With TM, we obtain for Pd₃Se (space group I4̄, tetragonal) a calculated bandgap of 0.00 eV.
With HSE03, we obtain for the (110) surface of Nb5Mo4Al (space group P4/mmm) (6.9 Å film) a calculated bandgap of 0.00 eV.
Calculations on a (101)-oriented film of RuNb₈ (t_film ≈ 9 Å, surface ∥ parent {310}_cubic) with HSE06 yield a calculated bandgap of 0.00 eV.
With GW (G₀W₀@PBEsol), we obtain for the (010) surface of ZnSiO3 (space group Pnc2) (10.8 Å film) a calculated bandgap of 5.35 eV.
Calculations on ordered AcOBr₀.₅Cl₀.₅ (space group P4mm, tetragonal) with RS-DDH yield a calculated bandgap of 6.45 eV.
With HSE06, we obtain for Ti₄Zr₂NbHfAs₄ (space group Amm2, orthorhombic) a calculated bandgap of 0.00 eV.
Calculations on the (010) surface of NaAuI3 (space group C2/m) (8.1 Å film) with r²SCAN yield a calculated bandgap of 1.16 eV.
Calculations on the (112̄0) facet of ordered Cd₀.₈Hg₀.₂S₀.₄Se₀.₆ (space group R3m, rhombohedral) (film thickness 4.2 Å) with r²SCAN yield a calculated bandgap of 2.12 eV.
With sX-LDA, we obtain for an atomically thin sheet of Ge₃AsP₂ (space group C2/m, monoclinic) (1 monolayer) a calculated bandgap of 2.03 eV.
With optB88-vdW, we obtain for the (0001) facet of RhIr₂Sc₄ (space group R3̄m, rhombohedral) (film thickness 7.3 Å) a calculated bandgap of 0.00 eV.
With r2SCAN+rVV10, we obtain for the (101) facet of Ga₄Rh₅Mo (space group P4/mmm, tetragonal) (film thickness 11.3 Å) a calculated bandgap of 0.00 eV.
Calculations on NiCo₃ (space group Pmmn, orthorhombic) with PBEsol+DMFT yield a calculated bandgap of 0.00 eV.
Calculations on the (100) facet of RuNiBaGe₂ (space group I4̄m2, tetragonal) (film thickness 6.1 Å) with HSE03 yield a calculated bandgap of 0.00 eV.
Calculations on the (100) facet of Ag₄ScY (space group Cmmm, orthorhombic) (film thickness 7.6 Å) with PBEsol yield a calculated bandgap of 0.00 eV.
Calculations on the (112̄0) facet of SnPb₄S₄Te (space group R3m, rhombohedral) (film thickness 8.5 Å) with HSE03 (remark: doubtful: the cells may differ in a second way, such as a distortion that only some of them made, so their differences needn't come from the stated change) yield a calculated bandgap of 1.46 eV.
With PBEsol, we obtain for the (010) facet of Ca₆S₅ (space group C2/m, monoclinic) (film thickness 17.9 Å) a calculated bandgap of 0.21 eV.
With mBEEF, we obtain for the (100) facet of PtK₂Sb₂ (space group Cmcm, orthorhombic) (film thickness 13.8 Å) (remark: doubtful: the cells may differ in a second way, such as a distortion that only some of them made, so their differences needn't come from the stated change) a calculated bandgap of 0.54 eV.
With HSE06, we obtain for the (112̄0) facet of ordered In₀.₂Al₀.₈As₀.₈Sb₀.₂ (space group R3m, rhombohedral) (film thickness 4.1 Å) a calculated bandgap of 2.43 eV.
With r²SCAN, we obtain for Sc2Ni4Pt4ZnAu (space group Pmm2) a calculated bandgap of 0.00 eV.
Calculations on the (100) facet of CoLa₄Te₂ (space group I4/mmm, tetragonal) (film thickness 4.8 Å) with HSE06 yield a calculated bandgap of 0.00 eV.
With HISS, we obtain for the (101) facet of AgPd₅ (space group P4/mmm, tetragonal) (film thickness 10.7 Å) a calculated bandgap of 0.00 eV.
Calculations on the (100) surface of SrCu2SiS4 (space group I-42m) (15.3 Å film) with HSE06 yield a calculated bandgap of 2.53 eV. In the lab, bulk SrCu2SiS4 (P3121) shows a band gap of 3.04 eV (powder, 295 K, diffuse reflectance).
With WC, we obtain for a (001)-oriented film of Zn₃Fe₄ (t_film ≈ 10 Å, surface ∥ parent {100}_cubic) a calculated bandgap of 0.00 eV.
With r2SCAN-L, we obtain for In₂Ga₆As₆BiP (space group Pm, monoclinic) a calculated bandgap of 0.00 eV.